UBe13 (Fm-3c): theory against experiment

C11. Experiment gives 265 GPa (298 K, inelastic neutron scattering). Calculations give 305 GPa with r²SCAN.

Density. In the lab it is 4.37 g/cm³, 4.38 g/cm³ (cubic) and 4.371 g/cm³ (X-ray density). Calculations give 4.41 g/cm³ with r²SCAN.

Band gap. Measurements give 0 eV (a metal, no gap). Calculations give 0.00 eV with r²SCAN.

C44. In the lab it is 134 GPa (298 K, inelastic neutron scattering). Calculations give 131 GPa with r²SCAN.

Volume. In the lab it is 9.67 Å³/atom (diffraction). Calculations give 9.55 Å³/atom with r²SCAN.